First-principles data

When tetragonal Ag2CuGa in P4/mmm, tetragonal (at 16 GPa) is calculated with AM05, the V/N is 13.6 Å^3/atom. We ran SevenNet-0 (machine-learned potential) on cubic WS3 in Pm-3m, cubic (under biaxial strain of +4.5% in the (001) plane) and found that its V/N is 26.9 Å^3/atom. When orthorhombic ZnCd2F2Br4 in Immm, orthorhombic is calculated with PET-MAD-S 1.6 (machine-learned potential), the V/N is 27.4 Å^3/atom. We ran MACE-MPA-0 (machine-learned potential) on rhombohedral YBiAl2O6 in R32, rhombohedral and found that its V/N is 10.8 Å^3/atom. We ran PET-MAD-S 1.6 (machine-learned potential) on tetragonal LaGaO3 in I4/mcm, tetragonal (at 9 GPa) and found that its V/N is 11.2 Å^3/atom. As measured, LaGaO3 (Pnma) at ambient pressure has a volume of 11.74 Å³/atom (diffraction). When tetragonal GeSi3 in P-4m2, tetragonal is calculated with DFT-PBEsol, the V/N is 20.6 Å^3/atom. When trigonal W2MoS4Se2 in P3m1, trigonal (+2% strain applied along the [0001] axis) is calculated with PBE+D3(BJ), the V/N is 18.4 Å^3/atom. We ran vdW-DF-C09 on tetragonal As2Pd in I4/mmm, tetragonal and found that its V/N is 17.8 Å^3/atom. When As2Pd (Pa-3) is measured, the volume is 17.81 Å³/atom (diffraction). We ran DFT (LDA) on B2 HfRu in Pm-3m and found that its V/N is 16.1 Å^3/atom. As measured, HfRu (Pm-3m) has a volume of 16.90 Å³/atom (diffraction). When hexagonal TaNbTe4 in P-6m2, hexagonal (under biaxial strain of -1% in the (0001) plane) is calculated with rev-vdW-DF2, the V/N is 26.5 Å^3/atom. When cubic Si5Ge3 in P-43m, cubic (under biaxial strain of +1.2% in the (111) plane) is calculated with MACE-MPA-0 (machine-learned potential), the V/N is 21.8 Å^3/atom. When cubic Ni2InSb in Fm-3m, cubic (at 8 GPa) is calculated with SCAN, the V/N is 14.8 Å^3/atom. We ran PBE+D3(BJ) on rocksalt InSe and found that its V/N is 24.9 Å^3/atom. When monoclinic Sn3Si5Ge8 in Cm, monoclinic (Cm-type order, 46% pairs of dissimilar atoms) is calculated with PET-OMat-S (machine-learned potential), the V/N is 24.7 Å^3/atom. We ran vdW-DF-C09 on orthorhombic Ti3HfCN3 in Amm2, orthorhombic (under biaxial strain of +1.5% in the (100) plane) and found that its V/N is 10.4 Å^3/atom. When GeC in P63/mmc is calculated with DFT (LDA), the V/N is 15.5 Å^3/atom. We ran DFT-r2SCAN on monoclinic TiSiC2 in Cm, monoclinic (at 3 GPa) and found that its V/N is 11.5 Å^3/atom. When Cu2CdSnTe4 in I-42m (at 1 GPa) is calculated with DFT (LDA), the V/N is 28.5 Å^3/atom. When ScGaN2 in Pna21 is calculated with DFT (LDA), the V/N is 12.3 Å^3/atom. When tetragonal Sr2ZrSnO6 in P4/mbm, tetragonal is calculated with SevenNet-l3i5 (machine-learned potential), the V/N is 14.1 Å^3/atom. We ran optB88-vdW on rhombohedral AlF3 and found that its V/N is 10.7 Å^3/atom. Experiment gives AlF3 (R-3c) a volume of 10.92 Å³/atom (diffraction). We ran PBE+U on monoclinic Ca3CrNiO6 in C2/c, monoclinic and found that its V/N is 11.7 Å^3/atom. When orthorhombic In4AlP5 in Imm2, orthorhombic (under biaxial strain of -2.4% in the (100) plane) is calculated with PET-OMat-S (machine-learned potential), the V/N is 24.4 Å^3/atom. We ran DFT-PBEsol on cuprite Cu2O and found that its V/N is 12.6 Å^3/atom. As measured, Cu2O (Pn-3m) has a volume of 12.96 Å³/atom (diffraction).